DFT results

compound	space group	system	functional	remark	result	measured
(10-10)-oriented wurtzite GaN surface	P6_3mc	11.0-Å-thick slab	GGA-PBEsol	-	E_vac − E_VBM 5.73 eV	GaN (P63mc): ionisation energy 7.5 eV (p-type; sum of electron affinity and band gap)
TiSi	Cmmm	neutral vacancy on the Si sublattice, 32-atom supercell	GGA-PBEsol	-	average outward displacement of the defect's nearest neighbors -0.016 angstrom; maximum atomic displacement in the host lattice 0.059 angstrom	-
Bi2Te3	-	atomically thin sheet	HSE	-	E_vac − E_CBM 4.45 eV	-
TiMoC	P3m1	(11-20) surface, 6.0 Å film	GGA-PBE	-	theoretical electronic band gap 0.00 eV	-
ordered W0.25Mo0.75Se0.5Te1.5	Pm	atomically thin sheet, 1L	PBE+D3(BJ)	-	cleavage energy E_cl 0.57 J m⁻²	-
Ca2Mn3O8	C2/m	Sb substituting for Mn (site 2 of 2), 1 in 6	r²SCAN	doubtful: the moment doesn't fit the electron count, so bands are partly filled on this k-mesh	total spin magnetic moment of the cell 14.49 μ_B; max. atomic spin moment m_s 2.966 μ_B	-
α-WB	I4_1/amd	Ta substituting for W, 25% Ta doping	GGA-PBE	-	mean density of states in a window of roughly ±0.4 eV centred on E_F 0.291 states/eV per atom	-
(010)-oriented ZrGa2 surface	Cmmm	19.5-Å-thick slab	vdW-DF-C09	-	work function 3.79 eV	-
PtNi2	P-3m1	(10-11) surface, 4.3 Å film	GGA-PBEsol	-	surface energy per unit area 2.41 J m⁻²	-
TiSSe	-	As substituting for S in a sheet, 8.33% As doping	GGA-PBE	doubtful: the average over energy may be far from the value at the Fermi level itself, and can even change the other way	mean density of states in a window of roughly ±0.4 eV centred on E_F 0.232 states/eV per atom	-
ordered SrHf0.25Zr0.25Ti0.5O3	Pmm2	-	GGA-PBEsol	doubtful: the cell and its end members may not have kept one structure	mixing enthalpy with respect to Amm2 Sr2HfTiO6 and Amm2 Sr2ZrTiO6 0.039 meV per atom	-
(001)-oriented MnP-type PdSn surface	-	9.4-Å-thick slab	r2SCAN+SOC	doubtful: it includes the strain energy of another functional's geometry	surface energy per unit area 1.07 J m⁻²	-
Al2Cu	Pmmm	(110) surface, 6.5 Å film	AM05	doubtful: it includes the strain energy of another functional's geometry	surface energy per unit area 1.18 J m⁻²	-
ordered CdTe0.75Se0.25	R3m	at a (111) biaxial strain of -3%	LDA	-	theoretical largest gap near E_F 0.343 eV; theoretical energy gap between occupied and unoccupied states 0.343 eV	-
KHg2	-	(110) film, about 9 Å thick, with Ag for the outermost Hg	GGA-PBEsol	-	average nearest-neighbor distance ⟨d_NN⟩ 3.004 angstrom; thickness t measured between outermost atomic centres 7.048 angstrom; nearest-neighbor distance between a substituted site and the rest of the film 2.760 angstrom	-
(010)-oriented Hg2ZnSSe2 surface	Cm	6.3-Å-thick slab	SevenNet-l3i5 (machine-learned potential)	-	surface energy per unit area 0.22 J m⁻²	-
(10-10)-oriented CoNi2Si6 surface	P-3m1	6.6-Å-thick slab	revPBE	doubtful	mean density of states in a window of roughly ±0.2 eV centred on E_F 0.519 states/eV per atom	-
zinc-blende GaSb	-	-	r²SCAN	-	cell volume per atom 28.8 A^3/atom	-
(111)-oriented L12 FeNi3 surface	-	8.1-Å-thick slab	GGA-PBE	doubtful: it includes the strain energy of another functional's geometry	surface energy per unit area 2.00 J m⁻²	-
ordered MgS0.5Se0.5	C2/m	neutral vacancy on the Se sublattice, 72-atom supercell under -2.4% (11-20) biaxial strain ({110} of the parent cubic lattice), pure-element chemical potentials	GGA-PBEsol	-	formation energy 3.59 eV	-
(110)-oriented TiNbGe4 surface	F222	4.3-Å-thick slab	PET-OMAD-S (machine-learned potential)	-	surface energy per unit area 1.26 J m⁻²	-
AuCu3-type YSn3	Pm-3m	(111) surface, 8.0 Å film	GGA-PBEsol	-	surface energy per unit area 0.54 J m⁻²	-
W2B	I4/mcm	neutral N interstitial defect, 24-atom supercell, B-rich conditions	GGA-PBE	doubtful: it includes the strain energy of another functional's geometry	formation energy 2.60 eV	-
W2MoTeS2Se3	-	atomically thin sheet	r²SCAN	doubtful	E_vac − E_CBM 4.03 eV	-
ordered BiSbSe0.5Te2.5	C2/m	-	r2SCAN+D3(BJ)	-	CBM effective mass 0.11 m₀	-
(11-20)-oriented ordered Ga0.6Al0.4Sb surface	R3m	6.6-Å-thick slab	PET-MAD-S 1.6 (machine-learned potential)	-	surface energy per unit area 0.63 J m⁻²	-
2H-SnS2	P-3m1	-	r²SCAN	-	theoretical largest gap near E_F 1.636 eV; theoretical energy gap between occupied and unoccupied states 1.636 eV	band gap 2.25 eV (2H polytype, hexagonal layered, single crystal, 300 K, FTIR optical absorption)
orthorhombic ZnGeN2	Pna2_1	-	PET-OMat-S+D3(BJ) (machine-learned potential)	-	enthalpy of formation -0.34 eV per atom	-
(010)-oriented PtNiSi2 surface	Pmn2_1	10.7-Å-thick slab	GGA-PBE	-	mean density of states in a window of roughly ±0.2 eV centred on E_F 0.346 states/eV per atom	-
corundum V2O3	-	-	GGA-PBE	-	net magnetic moment μ 0.45 μB per atom	-
(001)-oriented PdAg2 surface	Immm	17.3-Å-thick slab	revPBE	-	Fermi-level density of states 0.275 states/eV per atom	-
β-Si3N4	-	neutral vacancy on the N sublattice (site 1 of 2), 42-atom supercell	GGA-PBEsol	-	average outward displacement of the defect's nearest neighbors -0.091 angstrom; maximum atomic displacement in the host lattice 0.091 angstrom	-